First-principles data

At the GGA-PBE level, tetragonal ordered Ge0.5Si0.5O2 (I41md) shows a computed band gap of 2.68 eV.
At the MACE-MPA-0 (machine-learned potential) level, rhombohedral Fe5Co4Ni (R-3m) shows a stiffness matrix element C44 of 80.12 GPa, a Voigt-Reuss-Hill Poisson ratio ν_VRH of 0.300, a longitudinal sound speed in the polycrystalline material of 6.287 km/s, an isotropic aggregate V_S of 3.361 km/s and a Θ_D (elastic) of 492.6 K.
According to WC, rhombohedral NiCu5Al2 (R-3m) has an average volume per atom of 11.9 Å3/atom.
According to AM05, InGa3Al2P6 (P3m1) has a m_e* of 0.18 m_e.
At the PET-OMat-S (machine-learned potential) level, Al6PAs2Sb3 (P3m1) (remark: without LO-TO splitting) shows an ω_max(Γ) of 418 cm^-1.
According to GGA-PBEsol, hexagonal Au2CuSn3 (P63/mcm) (+3% biaxial strain parallel to (0001), zero out-of-plane strain) has a mean distance to the closest neighbouring atom of 2.718 angstrom, a min. Cu–1NN distance of 2.696 angstrom and a maximum first-shell Cu–neighbour separation r_max of 2.740 angstrom.
When unstrained LuNi5 (P6/mmm) is measured, a = 4.832 Å. At the GGA-PBEsol level, hexagonal LuNi5 (P6/mmm) (-2.4% (11-20) biaxial strain) shows an a-axis lattice constant of 4.702 angstrom, a lattice parameter c of 3.804 angstrom, a density ρ of 10.45 g/cm3, a mean distance to the closest neighbouring atom of 2.394 angstrom, a min. Ni–1NN distance of 2.323 angstrom and a maximum first-shell Ni–neighbour separation r_max of 2.432 angstrom.
At the DFT-LDA level, hexagonal Ti3Co3GeSi2 (P-6) shows an average volume per atom of 12.4 Å3/atom.
According to GGA-PBE, Mn2Cu9Bi3 (Amm2) has a largest local spin magnetic moment μ_spin of 3.750 Bohr magnetons.
In experiments on unstrained SiC (2H, P63mc), the band gap is 3.3 eV. According to PBEsol+D3(BJ), 2H-SiC (P63mc) (+1.5% biaxial strain in the (10-10) plane) has a computed band gap of 1.98 eV.
At the GGA-PBEsol level, a nanosheet of BiSbS3 (lattice parameters set to BiSbSe3 values) (remark: doubtful) shows an E_vac − E_VBM of 6.24 eV.
At the PET-OMAD-S (machine-learned potential) level, h-TiAl2 (-2.4% (001) biaxial strain) (remark: without LO-TO splitting) shows an ω_max(Γ) of 368 cm^-1.
At the GFN1-xTB (tight binding) level, 2H-elemental silver (remark: without LO-TO splitting) shows an ω_max(Γ) of 160 cm^-1.
At the vdW-DF2 level, orthorhombic ordered Hf0.25Ti0.75Si (Pmmm) (+3% (001) biaxial strain) shows a mean density of states in a window of roughly ±0.2 eV centred on E_F of 0.581 states/eV per atom.
According to r²SCAN, orthorhombic ordered Sn0.75Ge0.25O2 (Immm) (+1.5% biaxial strain parallel to (100), zero out-of-plane strain) has a mean distance to the closest neighbouring atom of 1.984 angstrom, a min. Ge–1NN distance of 1.921 angstrom and a maximum first-shell Ge–neighbour separation r_max of 2.006 angstrom.
At the GGA-PBE level, rhombohedral ordered LiTa0.5Nb0.5O3 (R3) (+0.75% (0001) biaxial strain) shows a m_h* (harmonic average over directions) of 1.855 m_e, a ΔE vs. the undeformed cell of 1.024 meV atom⁻¹ and an average in-plane stress (σ_xx + σ_yy)/2 (tensile > 0) of 2.272 GPa.
As measured, CdS (F-43m) has a band gap of 2.4 eV (zincblende, 300 K, direct). According to GGA-PBEsol, zinc-blende cadmium sulphide (F-43m) has a computed E_g^dir of 0.864 eV.
According to SevenNet-0 (machine-learned potential), rhombohedral Nb2CN (R-3m) (-1% (10-10) biaxial strain) has a ΔE vs. the undeformed cell of 2.774 meV atom⁻¹ and an average in-plane stress (σ_xx + σ_yy)/2 (tensile > 0) of -3.970 GPa.
At the GFN1-xTB (tight binding) level, tetragonal CSi3 (P-4m2) shows a min. optical phonon freq. at Γ (imag. as negative) of 181.5 cm^-1.
According to r²SCAN, Au2PdIn3Sn6 (Cm) (remark: doubtful: it includes the strain energy of another functional's geometry) has a formation energy per atom of -0.06 eV atom⁻¹.
At the r²SCAN level, cubic perovskite calcium hafnate (remark: doubtful) shows a m_h* (harmonic average over directions) of 1.912 m_e.
According to DFT-LDA, trigonal ordered Mg0.25Zn0.75O (P3m1) (+3% [0001] uniaxial strain) has an average volume per atom of 11.7 Å3/atom.
According to MACE-MPA-0+D3(BJ) (machine-learned potential), triclinic Al2Ge4O11 (P-1) has a formation energy per atom of -2.21 eV atom⁻¹.
At the r²SCAN level, hexagonal ZrCo6Ge3Si3 (P-6m2) shows an average volume per atom of 12.3 Å3/atom.
According to SevenNet-0 (machine-learned potential), Al2O2Se (I4/mmm) (remark: without LO-TO splitting) has an ω_max(Γ) of 713 cm^-1.
In the lab, MnSi (P213) shows a formation enthalpy of -60.2 kJ/mol. At the SCAN level, MnSi (F-43m) (remark: doubtful: it includes the strain energy of another functional's geometry) shows a formation energy per atom of 0.67 eV atom⁻¹.
In the lab, unstrained RuSi0.5Ge0.5 (alloy, P213) shows a band gap of 0.2 eV (electrical transport). At the HSE level, Ru2GeSi (P21) (-1.5% uniaxial strain along [010]) (remark: doubtful: the step to a band edge, which was taken from another method's bands, may not hold here) shows a computed band gap of 0.52 eV.
At the PBE+D3(BJ) level, rhombohedral ordered Ge1.5Si1.5N4 (R3) (-3.6% biaxial strain parallel to (0001), zero out-of-plane strain) shows a computed E_g^dir of 3.652 eV.
According to PET-OMat-S (machine-learned potential), trigonal Ga3P2As (P3m1) has a formation energy per atom of -0.38 eV atom⁻¹.
At the GGA-PBEsol level, monoclinic ordered Mg0.375Zn0.625O (Cm) (-0.5% [100] uniaxial strain) shows a m_h* (harmonic average over directions) of 0.704 m_e, a ΔE vs. the undeformed cell of 0.132 meV atom⁻¹ and a uniaxial stress (+ tensile, − compressive) of -0.586 GPa.
According to GGA-PBEsol, monoclinic GeSiN2O (P21) (+0.75% (010) biaxial strain) has a maximum first-shell Si–neighbour separation r_max of 1.741 angstrom and a strain perpendicular to the (010) plane of -0.150 %.
According to PET-MAD-S 1.6 (machine-learned potential), tetragonal CsY2CAs (P4mm) (remark: without LO-TO splitting) has an ω_max(Γ) of 357 cm^-1.